Task: estimate the PBEsol result for trigonal ScHfSnN (P-3m1) (remark: without LO-TO splitting).
Answer: highest phonon wavenumber at q = 0 (without LO–TO splitting) 532 1/cm

In the lab, P (Cmce) shows a highest zone-centre phonon of 467 cm⁻¹ (orthorhombic A17 black phosphorus, Raman).
Q: What does HSE06+D3(BJ) give for black phosphorus (P) (remark: without LO-TO splitting)?
A: The highest phonon wavenumber at q = 0 (without LO–TO splitting) is 494 1/cm.

Q: What does LDA give for YRhTe (F-43m) (remark: without LO-TO splitting)?
A: The highest phonon wavenumber at q = 0 (without LO–TO splitting) is 195 1/cm.

Q: What does rVV10 give for rhombohedral CoI3 (R-3) (at p = 3 GPa) (remark: without LO-TO splitting)?
A: The highest phonon wavenumber at q = 0 (without LO–TO splitting) is 232 1/cm.

Q: What does SevenNet-0+D3(BJ) (machine-learned potential) give for tetragonal lithium metathioborate (LiBS2) (I-42d) (remark: without LO-TO splitting)?
A: The highest phonon wavenumber at q = 0 (without LO–TO splitting) is 586 1/cm.

When unstrained LiO (P63/mmc) is measured, the highest zone-centre phonon is 790 cm⁻¹ (powder, Raman).
Task: estimate the PBEsol result for hexagonal LiO (P63/mmc) (-1% uniaxial strain along [11-20]) (remark: without LO-TO splitting).
Answer: highest phonon wavenumber at q = 0 (without LO–TO splitting) 829 1/cm

Task: estimate the PBEsol result for tetragonal Rb2Sc2F4Br3Cl (I4mm) (under biaxial strain of -4.5% in the (001) plane) (remark: without LO-TO splitting).
Answer: highest phonon wavenumber at q = 0 (without LO–TO splitting) 706 1/cm

Q: What does r²SCAN give for rhombohedral In4BNP4 (R3m) (remark: without LO-TO splitting)?
A: The highest phonon wavenumber at q = 0 (without LO–TO splitting) is 710 1/cm.